Q: What does r2SCAN+U give for Ra2YUO6 (space group No. 87)?
A: The atomic volume is 17.1 A^3/atom.

Q: What does r2SCAN give for Sc5Co2As (space group I4/mcm)?
A: The atomic volume is 18.8 A^3/atom.

Q: What does r2SCAN give for Th3Ge2 (space group No. 127)?
A: The atomic volume is 26.6 A^3/atom.
Experimentally, Th3Ge2 (P4/mbm) has a volume of 26.51 Å³/atom (diffraction).

Task: estimate the r2SCAN result for V2FeRuAs2 (space group No. 6).
Answer: atomic volume 14.7 A^3/atom

Task: estimate the r2SCAN+rVV10 result for CuSbSe2 (space group No. 8).
Answer: atomic volume 26.3 A^3/atom

Q: What does r2SCAN give for NbVMo2 (space group No. 51)?
A: The atomic volume is 15.5 A^3/atom.

Q: What does r2SCAN give for Sr2AuGa4Al3 (space group P-4m2)?
A: The atomic volume is 21.1 A^3/atom.

Q: What does r2SCAN give for Y3Rh2IrSn3 (space group No. 189)?
A: The atomic volume is 21.1 A^3/atom.

Task: estimate the r2SCAN+rVV10 result for Pa2IBr8 (space group C2/m).
Answer: atomic volume 40.6 A^3/atom

Task: estimate the r2SCAN result for Th2PuS3 (space group No. 12).
Answer: atomic volume 23.1 A^3/atom

Q: What does r2SCAN+rVV10 give for C3H2N6O2 (space group No. 19)?
A: The atomic volume is 10.8 A^3/atom.
In experiments on it, the volume is 11.27 Å³/atom (100 K, diffraction).

Task: estimate the r2SCAN result for CaLa2Mg5 (space group I4/mmm).
Answer: atomic volume 28.9 A^3/atom

Task: estimate the r2SCAN result for AgZrO(AsO4) (space group No. 15).
Answer: atomic volume 14.0 A^3/atom

Task: estimate the r2SCAN result for Mg8Au2In3 (space group No. 65).
Answer: atomic volume 23.0 A^3/atom

Q: What does r2SCAN give for Sc2CrRu5B2 (space group No. 127)?
A: The atomic volume is 12.8 A^3/atom.

Q: What does r2SCAN give for PtAuSn2 (space group No. 59)?
A: The atomic volume is 21.9 A^3/atom.

Q: What does r2SCAN+rVV10 give for C6H6LaNO8S (space group No. 2)?
A: The atomic volume is 10.6 A^3/atom.

Task: estimate the r2SCAN result for FePd (space group P4/nmm).
Answer: atomic volume 13.7 A^3/atom

Task: estimate the r2SCAN+rVV10 result for C6H6BIO2 (space group No. 2).
Answer: atomic volume 11.6 A^3/atom
As measured, C6H6BIO2 (P-1) has a volume of 12.37 Å³/atom (193 K, diffraction).

Q: What does r2SCAN give for K2SrPuF8 (space group No. 119)?
A: The atomic volume is 16.4 A^3/atom.

Task: estimate the r2SCAN+U+rVV10 result for α-VTeO4 (space group P21/c).
Answer: atomic volume 12.9 A^3/atom
In the lab, it shows a volume of 13.41 Å³/atom (diffraction).

Q: What does r2SCAN give for Sc3Ga (space group No. 194)?
A: The atomic volume is 21.1 A^3/atom.

Q: What does r2SCAN give for Mg14MnSn (space group No. 38)?
A: The atomic volume is 22.0 A^3/atom.

Q: What does r2SCAN+rVV10 give for K2NpCl6 (space group No. 12)?
A: The atomic volume is 29.4 A^3/atom.